First-principles data

When unstrained MoPt2 (Immm) is measured, the volume is 15.06 Å³/atom (diffraction). When MoPt₂ in Immm (-0.8% equibiaxial strain in (100)) is calculated with MEAM (force field), the cell volume per atom is 14.7 Å³ per atom. When Sc₆N₃S₂O in C2/m is calculated with PBEsol, the cell volume per atom is 13.0 Å³ per atom. When ZnO (P63mc) is measured, the volume is 11.90 Å³/atom (298 K, diffraction). We ran AFQMC on B3 zinc oxide and found that its cell volume per atom is 11.9 Å³ per atom. Measurements on Fe2AlB2 (Cmmm) find a volume of 9.28 Å³/atom (diffraction). When Fe2AlB2 in Cmmm is calculated with r2SCAN, the cell volume per atom is 9.1 Å³ per atom. We ran r2SCAN+SOC on AuAg₄ in I4/m and found that its cell volume per atom is 17.3 Å³ per atom. As measured, unstrained SnSe2 (P-3m1) has a volume of 25.73 Å³/atom (diffraction). We ran r2SCAN+D3(BJ) on 1T-tin diselenide in P3̄m1 (+1.5% [112̄0] uniaxial strain) and found that its cell volume per atom is 26.5 Å³ per atom. Experimentally, RhY (Pm-3m) has a volume of 19.77 Å³/atom (diffraction). When CsCl-type RhY is calculated with SCAN, the cell volume per atom is 19.8 Å³ per atom. When MgLu3O in Pm-3m (+1% biaxial strain in the (111) plane) is calculated with SCAN+rVV10, the cell volume per atom is 20.3 Å³ per atom. When TaPt₅ in C2/m is calculated with MACE-MPA-0 (machine-learned potential), the cell volume per atom is 15.8 Å³ per atom. We ran MACE-MPA-0 (machine-learned potential) on ordered AgGaSe₀.₅S₀.₅Te in C2 (+0.5% equibiaxial strain in (001)) and found that its cell volume per atom is 27.8 Å³ per atom. We ran HSE06+D3 on MgY₂Te₄ in R3̄m and found that its cell volume per atom is 32.1 Å³ per atom. When W₄Nb₃Mo in Cm is calculated with r2SCAN, the cell volume per atom is 16.5 Å³ per atom. When BaCa₂SeO₆ in R3̄ (+1% equibiaxial strain in (0001)) is calculated with r2SCAN, the cell volume per atom is 14.4 Å³ per atom. Measurements on unstrained YNbO4 (C2/c) find a volume of 12.22 Å³/atom (diffraction). When tetragonal yttrium niobate (+0.8% equibiaxial strain in (001)) is calculated with r2SCAN, the cell volume per atom is 12.5 Å³ per atom. We ran PET-MAD-S 1.6 (machine-learned potential) on LuIn in P4/mmm and found that its cell volume per atom is 24.6 Å³ per atom. When PdNiIn₃ in P3m1 is calculated with PET-OMat-S (machine-learned potential), the cell volume per atom is 19.5 Å³ per atom. We ran r2SCAN on ordered Mg₀.₅Cd₀.₅O in Pmmn and found that its cell volume per atom is 11.3 Å³ per atom. We ran HSE12 on Fr2RbBiH5F in I4mm and found that its cell volume per atom is 24.7 Å³ per atom. When V₃P in Pm3̄n is calculated with PBEsol, the cell volume per atom is 11.9 Å³ per atom. We ran HSE06 on Na₂RuClBr₅ in I4mm and found that its cell volume per atom is 34.4 Å³ per atom. When AgHg2InTe4 in I-42m is calculated with LDA, the cell volume per atom is 33.2 Å³ per atom. When LiTlZrF₆ in P312 (-3% equibiaxial strain in (0001)) is calculated with PBEsol, the cell volume per atom is 16.5 Å³ per atom. When CuBiZrS4 in Imma (at 1 GPa) is calculated with r2SCAN, the cell volume per atom is 22.0 Å³ per atom. When unstrained Ti (P63/mmc) is measured, the volume is 17.66 Å³/atom (diffraction). When alpha-Ti in P63/mmc (+0.5% biaxial strain in the (10-10) plane) is calculated with PBEsol, the cell volume per atom is 16.8 Å³ per atom. When BaCuInSn in R3m is calculated with PET-OMat-S (machine-learned potential), the cell volume per atom is 29.7 Å³ per atom. We ran Stillinger-Weber (force field) on ordered Cd₀.₆Hg₀.₄S in I4̄m2 and found that its cell volume per atom is 25.0 Å³ per atom. We ran Stillinger-Weber (force field) on Hg₃Zn₃Se₄Te₂ in Cm and found that its cell volume per atom is 27.2 Å³ per atom. We ran PBEsol on ordered In₀.₅Al₀.₅P in P3m1 and found that its cell volume per atom is 22.8 Å³ per atom. When ordered Mg₀.₄Zn₀.₆S₀.₄Se₀.₂Te₀.₄ in Cm is calculated with r2SCAN, the cell volume per atom is 25.0 Å³ per atom. We ran HSE06 on Li5NbO5 in C2/m and found that its cell volume per atom is 9.6 Å³ per atom. We ran HSE12 on Mg₂YSi₂ in P4/mmm and found that its cell volume per atom is 20.0 Å³ per atom. When B₄P₃Sb in Amm2 is calculated with r2SCAN, the cell volume per atom is 13.2 Å³ per atom.